First-principles data

| Compound | Symmetry | System | Method | Result | lab value |
|---|---|---|---|---|---|
| LaPd2Al3 | P6/mmm | - | PBEsol | formation energy from the elements -0.85 eV atom⁻¹ | - |
| B1 PbSe | - | - | PBEsol | atomic volume 28.4 A^3/atom | volume 28.45 Å³/atom (120 K, diffraction) |
| Mo-Co-Al compound MoCoAl2 | P4/mmm, no. 123 | - | LDA | atomic volume 12.8 A^3/atom | - |
| TiNb3O8 | Immm | - | LDA | atomic volume 11.2 A^3/atom | - |
| CaCu3Zn2 | Cmmm | -1% biaxial strain in the (010) plane | PBE | D(E) averaged from about 0.2 eV below to about 0.2 eV above EF 0.443 states/eV per atom; strain-induced change in total energy 1.919 meV atom⁻¹ | - |
| Ga2In4As3Sb3 | C2, no. 5 | -1.2% uniaxial strain parallel to [001] | PET-OMAD-S+D3(BJ) (machine-learned potential) | atomic volume 28.1 A^3/atom | - |
| Sn2Ge3SiN8 | C2/m, no. 12 | -0.8% uniaxial strain parallel to [100] | HSE06@PBE | computed Eg 2.08 eV | - |
| Heusler SnNi2Mn | - | - | PBEsol | atomic volume 13.2 A^3/atom | volume 13.85 Å³/atom (diffraction) |